{"compound": "NaCl-type CaTe", "system": "on the r2SCAN+rVV10 structure", "method": "an optimally tuned hybrid with spin-orbit coupling", "calculated minimum direct band gap [eV]": 3.95}
{"compound": "TlAsS2", "space_group": "P21/c", "method": "DFT-r2SCAN", "atomization energy per atom [eV/atom]": 3.03}
{"compound": "BaSm2Ti4O12", "space_group": "Pm, No. 6", "system": "on the r2SCAN+rVV10 structure", "method": "DFT-r2SCAN", "remark": "of the electrons alone, at long wavelengths", "refractive index": 2.35, "optical anisotropy Δn": 0.0632}
{"compound": "fangite (Tl3AsS4)", "method": "optB88-vdW", "lattice constant a [angstrom]": 8.990, "b-axis lattice constant [angstrom]": 10.921, "lattice parameter c [angstrom]": 9.199, "measured": "a = 8.894, b = 10.855, c = 9.079 Å (diffraction, on the paper's own axes)"}
{"compound": "AsI3", "space_group": "R-3, No. 148", "method": "PBE+D3", "remark": "it relaxed far from the starting structure", "volume [Å³ per atom]": 36.2, "measured": "volume = 40.19 Å³/atom (diffraction)"}
{"compound": "B2 CsBr", "method": "BEEF-vdW", "volume [Å³ per atom]": 44.3}
{"compound": "CdSiO3", "space_group": "P21/c", "method": "RPBE", "lattice constant a [angstrom]": 7.122, "b-axis lattice constant [angstrom]": 7.464, "lattice parameter c [angstrom]": 15.643, "interaxial angle β [degrees]": 95.44, "measured": "a = 6.946, b = 7.256, c = 15.07 Å (on the paper's own axes)"}
{"compound": "HfMo2", "space_group": "Fd-3m", "method": "r2SCAN+rVV10", "atomization energy per atom [eV/atom]": 6.39}
{"compound": "zircon-type CeVO4", "method": "DFT-r2SCAN", "elastic stiffness constant C33 [GPa]": 286, "elastic stiffness constant C44 [GPa]": 38.9, "elastic stiffness constant C66 [GPa]": 7.8}
{"compound": "GdRh2", "space_group": "Fd-3m", "method": "optB88-vdW", "Gd spin magnetic moment ms [μB]": 6.97}
{"compound": "ZnSeO3", "space_group": "Pbca, No. 61", "method": "PET-OMATPES (a learned potential that was trained on r2SCAN), at its own relaxed structure and not DFT's", "ΔEf [eV/atom]": -1.18, "measured": "ZnSeO3 (phase not stated): formation enthalpy = -155.9 kcal/mol (298 K)"}
{"compound": "TlAgTe2", "space_group": "I-4m2, No. 119", "method": "RPBE", "ΔEf [eV/atom]": -0.04, "measured": "formation enthalpy = -62.1 kJ/mol (298 K, EMF)"}
{"compound": "CoPS3", "space_group": "C2/m, No. 12", "method": "r2SCAN+D3", "remark": "D3 may have made this false", "Co spin magnetic moment ms [μB]": 2.44, "measured": "ordered moment = 3.4 μB (monoclinic layered van der Waals, for Co, neutron diffraction)"}
{"compound": "rock-salt CaSe", "space_group": "Fm-3m, No. 225", "method": "r2SCAN+rVV10", "lattice constant a [angstrom]": 5.909, "measured": "a = 5.91 Å (host lattice for dilute Eu2+ doping)"}
{"compound": "spinel CdFe2O4", "space_group": "Fd-3m, No. 227", "system": "on the r2SCAN+U structure", "method": "r2SCAN0", "calculated minimum direct band gap [eV]": 4.82, "measured": "CdFe2O4 (alloy, Fd-3m): smallest direct gap = 2.1 eV (film, 130 nm, optical absorption)"}
{"compound": "Ba6BiB3S12", "space_group": "P21/c", "method": "PBE0", "volume [Å³ per atom]": 26.0, "measured": "volume = 25.68 Å³/atom (293 K, diffraction)"}
{"compound": "antiferroelectric orthorhombic NaNbO3", "space_group": "Pbcm, No. 57", "method": "r2SCAN+D4", "lattice constant a [angstrom]": 5.488, "b-axis lattice constant [angstrom]": 5.566, "lattice parameter c [angstrom]": 15.422, "measured": "a = 3.915 Å (perovskite, on the paper's own axes)"}
{"compound": "CaZnOS", "space_group": "P63mc", "method": "r2SCANh", "volume [Å³ per atom]": 17.2}
{"compound": "Fe2SiO4", "space_group": "Pnma, No. 62", "method": "r2SCAN+U", "volume [Å³ per atom]": 11.1, "measured": "volume = 11.01 Å³/atom (diffraction)"}
{"compound": "InI", "space_group": "Cmcm, No. 63", "method": "PBE0", "lattice constant a [angstrom]": 4.854, "b-axis lattice constant [angstrom]": 12.958, "lattice parameter c [angstrom]": 4.904, "measured": "a = 4.763, b = 12.781, c = 4.909 Å (diffraction, on the paper's own axes)"}
{"compound": "Ca(OH)2", "space_group": "P-3m1, No. 164", "method": "RPBE", "G (polycrystalline average) [GPa]": 10.9, "isotropic Young's modulus [GPa]": 25.9, "ν (polycrystalline)": 0.183, "elastic stiffness constant C11 [GPa]": 79.2, "elastic stiffness constant C12 [GPa]": 22.7, "elastic stiffness constant C13 [GPa]": 0.4, "measured": "shear modulus = 20.9 GPa (single crystal, Brillouin scattering), Young's modulus = 51.4 GPa (single crystal, Brillouin scattering), Poisson's ratio = 0.23 (single crystal, Brillouin scattering), C11 = 102.8 GPa (single crystal, Brillouin scattering), C12 = 32 GPa (portlandite, single crystal, Brillouin spectroscopy), C13 = 8.9 GPa (single crystal, Brillouin scattering)"}
{"compound": "Au", "space_group": "Fm-3m", "method": "optB88-vdW", "lattice constant a [angstrom]": 4.160, "measured": "a = 4.08 Å (fcc)"}
{"compound": "wurtzite CdSe", "method": "PET-MAD (a learned potential that was trained on r2SCAN), at its own relaxed structure and not DFT's", "ΔEf [eV/atom]": -0.76, "measured": "formation enthalpy = -136 kJ/mol (hexagonal)"}
{"compound": "Ba3Sr2Ti5O15", "space_group": "C2/m, No. 12", "method": "RPBE", "ε_inf": 6.56}